HSE06 run on monoclinic Gd2O3 finished: calculated VBM–CBM gap = 5.29 eV; vs experiment: optical gap 5.1 eV (roughly, at an unstated temperature, by electron energy-loss spectroscopy, on a thinned polycrystal)
GW (G0W0@r²SCAN) run on Ca2H2O (space group No. 164) finished: calculated VBM–CBM gap = 4.40 eV
HSE06+D3 run on InSiTe3 (space group No. 148) finished: calculated VBM–CBM gap = 1.18 eV
HSE06 run on ZrOS (space group No. 62) finished: calculated VBM–CBM gap = 2.75 eV
TASK run on NaAg7Ta8O24 (sodium silver tantalum oxide) (space group No. 6) finished: calculated VBM–CBM gap = 2.87 eV
r²SCAN+rVV10 run on InZrSe3 (indium zirconium selenide) (space group No. 164) finished: calculated VBM–CBM gap = 0.64 eV
HSE06 run on ordered InAs0.25P0.75 (space group No. 31) finished: calculated VBM–CBM gap = 1.22 eV
HSE06 run on Sn2Ta2O7 (tin tantalum oxide) (space group No. 4) finished: calculated VBM–CBM gap = 2.81 eV
r2SCAN run on CuMg2AlSe4 (copper magnesium aluminum selenide) (space group No. 121) finished: calculated VBM–CBM gap = 1.94 eV
HSE06 run on RhPO4 (space group Imma) finished: calculated VBM–CBM gap = 3.14 eV
DD-RSH-CAM run on Be7SiN6 (space group No. 25) finished: calculated VBM–CBM gap = 5.23 eV
HSE06 run on Cs2HgGe2 (cesium mercury germanide) (space group No. 12) finished: calculated VBM–CBM gap = 0.33 eV
HSE06 run on Li2MgF4 (space group R-3m) finished: calculated VBM–CBM gap = 8.26 eV
DD-r²SCANH with spin-orbit coupling run on RbGeI3 (space group No. 160) finished: calculated VBM–CBM gap = 5.41 eV
HSE06 run on SnTi16Pb14BaO48 (space group No. 99) finished: calculated VBM–CBM gap = 2.81 eV
HSE06+D3 run on TlP (thallium phosphide) (space group No. 216) finished: calculated VBM–CBM gap = 0.00 eV
HSE06 run on CoTaO4 (cobalt tantalum oxide) (space group No. 14) finished: calculated VBM–CBM gap = 3.31 eV
an optimally tuned hybrid run on Sm3Si6N11 (space group No. 100) (remark: 4f levels left out) finished: calculated VBM–CBM gap = 4.72 eV
HSE06 run on PdPtSe2 (palladium platinum selenide) (space group No. 47) finished: calculated VBM–CBM gap = 0.12 eV
HSE06 run on Sn4Ge4SeS7 (space group No. 4) finished: calculated VBM–CBM gap = 1.09 eV
DD-r²SCANH with spin-orbit coupling run on NaGaTe2 (sodium gallium telluride) (space group No. 33) finished: calculated VBM–CBM gap = 2.56 eV
HSE06 run on 2H-VS2 (space group P63/mmc) finished: calculated VBM–CBM gap = 0.96 eV
HSE06 run on ordered Ge0.8Si0.2Te (space group No. 160) finished: calculated VBM–CBM gap = 0.58 eV
HSE06 run on Ce3N4 (space group I-43d) finished: calculated VBM–CBM gap = 2.49 eV
HSE06 run on NaLiSi2 (space group C2/c) finished: calculated VBM–CBM gap = 0.92 eV
HSE06 run on CuBaBSe3 (space group No. 4) finished: calculated VBM–CBM gap = 2.97 eV
HSE06 run on NH4Na2Tl3Be2InAlF14 (space group No. 1) finished: calculated VBM–CBM gap = 4.63 eV
r2SCAN run on Li-V-Au compound LiVAu6 (space group No. 225) finished: calculated VBM–CBM gap = 0.00 eV
HSE06 run on K6NaGeVO8 (space group No. 2) finished: calculated VBM–CBM gap = 4.77 eV
HSE06 run on Ga2AlN3 (gallium aluminum nitride) (space group No. 156) finished: calculated VBM–CBM gap = 3.28 eV; vs experiment: Ga2AlN3 (alloy, P63mc): band gap 4.09 eV (film, photoluminescence peak)
an optimally tuned hybrid with spin-orbit coupling run on In4Te7Se3 (space group Pm) finished: calculated VBM–CBM gap = 1.68 eV
r2SCAN run on CsBa2Pd2Si15 (cesium barium palladium silicide) (space group No. 74) finished: calculated VBM–CBM gap = 0.00 eV